[r²SCAN-L] Cs2NaAsBr6 in Fm-3m: mean atomic volume = 33.8 Å3/atom
[hybrid DFT (HSE06)] magnesium yttrium palladium silicide MgYPdSi2 in F222: mean atomic volume = 17.8 Å3/atom
[DFT (r2SCAN)] alpha-MgSO4: mean atomic volume = 10.9 Å3/atom; vs experiment: volume = 11.03 Å³/atom (300 K, diffraction)
[hybrid DFT (HSE06)] Ti-V-Mo compound TiV2Mo9 in Immm: mean atomic volume = 15.0 Å3/atom
[DFT (PBEsol)] MgV3N in Pm-3m: mean atomic volume = 12.4 Å3/atom
[optPBE-vdW] Ba-Pt-Sn compound BaPtSn3 in I4mm: mean atomic volume = 28.1 Å3/atom
[DFT (r2SCAN)] Cu2MnSbS4 in I-42m: mean atomic volume = 20.8 Å3/atom
[r²SCAN-L] TiGaSi in Cmcm: mean atomic volume = 15.0 Å3/atom
[DFT (r2SCAN)] Sr2As in I4/mmm: mean atomic volume = 32.9 Å3/atom
[mBEEF] Ba2CuSe3 in Immm: mean atomic volume = 30.8 Å3/atom
[DFT (PBEsol)] LaLu3N2Se2F2 in Cm: mean atomic volume = 18.5 Å3/atom
[PET-OMAD-S (machine-learned potential)] Cu-Zn-Ga compound CuZn2Ga in Pmm2: mean atomic volume = 13.6 Å3/atom
[DFT (PBEsol)] rubidium bismuth selenide Rb3BiSe4 in I-43m: mean atomic volume = 34.9 Å3/atom
[DFT (PBEsol)] Al4NPAs2 in P-42m, +1% biaxial strain in the (001) plane: mean atomic volume = 18.5 Å3/atom
[PET-OMat-S (machine-learned potential)] Gd-Ni-Sn compound GdNi4Sn in Cmmm: mean atomic volume = 15.4 Å3/atom
[BLYP] strontium lanthanum iron oxide Sr2LaFeO6 in Fm-3m (remark: not the ground state): mean atomic volume = 14.9 Å3/atom
[PET-MAD-S 1.6 (machine-learned potential)] strontium calcium phosphide Sr7CaP4 in R3m: mean atomic volume = 40.9 Å3/atom
[TPSS] yttrium palladium arsenide YPdAs in F-43m: mean atomic volume = 21.4 Å3/atom
[MACE-MPA-0 (machine-learned potential)] SrNi2Si2N in I4/mmm: mean atomic volume = 15.0 Å3/atom
[DFT (PBEsol)] Ta-Rh-Au compound Ta4Rh3Au5 in Cm: mean atomic volume = 16.1 Å3/atom
[r²SCAN+D3(BJ)] Al2InGaPSb3 in Amm2: mean atomic volume = 27.9 Å3/atom
[DFT (LDA)] Sr2Cu in I4/mmm: mean atomic volume = 31.3 Å3/atom
[SOGGA] D03 Ta3W: mean atomic volume = 17.0 Å3/atom
[hybrid DFT (HSE06)] In4GaAs4Sb in R3m: mean atomic volume = 28.7 Å3/atom